Computed values

## SiPCl (Pnnm, orthorhombic)
HSE results
calculated least direct gap: 3.27 eV

## SbF3 (Pnma, orthorhombic)
HSE06+D3 results
calculated least direct gap: 5.80 eV
density: 4.68 g/cm³
energy above competing phases: -77 meV/atom
experiment: SbF3 (Ama2): density 4.38 g/cm³ (288 to 298 K)

## In3AsSe3 (Cm, monoclinic)
r²SCAN+rVV10, averaged at 300 K results
mean hole mass: 0.44 mₑ

## Ca3TlN (Pm-3m, cubic)
r²SCAN results
phonon-limited resistivity at 300 K along the best direction in r2SCAN: 33.14 μΩ cm
ratio of the highest to the lowest resistivity by direction in r2SCAN: 1
phonon-limited resistivity at 77 K by Ziman's formula in r2SCAN: 6.55 μΩ cm
rise of the phonon-limited resistivity with temperature at 300 K in r2SCAN: 0.35 % per K
Drude lifetime of the electrons at 300 K in r2SCAN: 10.3 fs
plasma energy in r2SCAN: 3.78 eV

## TlInSe2 (I4/mcm, tetragonal)
r²SCAN results
electronic permittivity by r2SCAN: 8.84

## V2O5 (C2/m, monoclinic)
r²SCAN+rVV10 results
volume: 12 Å³ per atom
experiment: V2O5 (Pmmn): volume 12.65 Å³/atom (diffraction)

## Cs2SrHfO4 (C2221)
r²SCAN results
calculated least direct gap: 3.56 eV

## CuBe2Ta3N3 (P3m1)
r²SCAN results
formation energy: -0.7 eV per atom

## hexagonal Pd2Ge (P-62m, hexagonal)
r²SCAN results
volume: 15 Å³ per atom

## Ca3Pt2AuAs3 (P-6m2, hexagonal), wavelength: 633, thickness: 10
r²SCAN+rVV10 results
least plasma energy over polarisations: 1.02 eV
reflectance at 633 nm: 38 %
plasmonic quality −ε1/ε2 at 633 nm: 0.00
lightness L*: 69
redness a*: -3
yellowness b*: 5

## ordered BaHf0.5Ti0.5O3 (Fm-3m, cubic)
HSE results
volume: 14 Å³ per atom

## TlAsF6 (R-3, rhombohedral), gap: HSE06, wavelength: 589, thickness: 500
r²SCAN with independent particles and HSE06's gap, where absorption reaches 1 per μm results
remark: by direct transitions alone, 0.12 eV above the indirect gap
photon energy at which absorption reaches 1 per μm: 6.37 eV

## Th2Ag2TlPb (P3m1, trigonal)
r²SCAN results
volume: 26 Å³ per atom

## Sr(BrO3)2·H2O (C2/c)
r²SCAN results
highest vibration at Γ, without the longitudinal shift: 3642 cm⁻¹
strongest Raman line between 700 and 1400 cm⁻¹: 844 cm⁻¹
scattering efficiency of the strongest Raman line between 700 and 1400 cm⁻¹: 287.7 10⁻⁹ per cm and steradian
scattering efficiency of all the Raman lines between 700 and 1400 cm⁻¹, longitudinal ones aside: 633.9 10⁻⁹ per cm and steradian
share of the strongest Raman line between 700 and 1400 cm⁻¹ in the spectrum's area: 30 %

## TlI (Cmcm, orthorhombic)
G0W0@r²SCAN (with r²SCAN's spin-orbit coupling added) results
calculated least direct gap by G0W0 with spin-orbit coupling: 2.90 eV
calculated excess of the least direct gap over the band gap by G0W0 with spin-orbit coupling: 0.08 eV

## BaMgS2 (Cmc2_1, orthorhombic)
r²SCAN, of the electrons alone, at long wavelengths results
birefringence: 0.025
refractive index: 2.099

## ScRu2 (P6_3/mmc, hexagonal)
r²SCAN results
volume: 16 Å³ per atom

## SrPd9As2P3 (P6_3/mmc, hexagonal)
r²SCAN results
formation energy: -0.6 eV per atom

## Ta5Ge3 (I4/mcm, tetragonal)
r²SCAN results
formation energy: -0.4 eV per atom

## Hf3TiBN3 (Pm-3m, cubic)
r²SCAN results
volume: 12 Å³ per atom

## ThAu2Si2 (I4/mmm, tetragonal)
r²SCAN results
mean ε2 of the transitions between bands from 800 to 2500 nm: 26.4
mean absorption of a small sphere in water from 700 to 1350 nm: 5.1 μm² per μm³
mean absorption of a small sphere in water from 400 to 700 nm: 12.3 μm² per μm³

## KF (Pm-3m)
r²SCAN+rVV10 results
formation energy: -2.9 eV per atom
experiment: KF (Fm-3m): formation enthalpy -2.915 eV/atom (298 K)

## KHS (P2_1/m, monoclinic)
HSE results
calculated band gap: 4.5 eV

## Rb2TlGe3F9 (P3m1)
r²SCAN results
calculated least direct gap: 4.06 eV

## CdZn2TeO6 (R3, rhombohedral)
r²SCAN results
electron effective mass: 0.24 electron masses

## LiOCN (R3m, rhombohedral)
HSE results
calculated least direct gap: 6.49 eV

## PbBeGeO4 (I-4, tetragonal)
r²SCAN results
magnetic moment: 0.0 μB per atom

## Zr2SnN (P6_3/mmc, hexagonal)
r²SCAN+rVV10 results
formation energy: -1.3 eV per atom

## ThP2O7 (P2_12_12_1, orthorhombic)
r²SCAN results
formation energy: -3.0 eV per atom

## MoO2Cl2·H2O (Pmn2_1, orthorhombic)
r²SCAN+rVV10 results
highest vibration at Γ, without the longitudinal shift: 3716 cm⁻¹
frequency of the strongest Raman line: 771 cm⁻¹
scattering efficiency of the strongest Raman line above 50 cm⁻¹: 2589.4 10⁻⁹ per cm and steradian
scattering efficiency of all the Raman lines above 50 cm⁻¹, longitudinal ones aside: 5364.2 10⁻⁹ per cm and steradian
share of the strongest Raman line in the area of all above 50 cm⁻¹, longitudinal ones aside: 48 %

## Ga2Se2S (Imm2, orthorhombic)
HSE results
calculated band gap: 2.4 eV

## KSCN (Cm, monoclinic)
HSE results
calculated least direct gap: 5.77 eV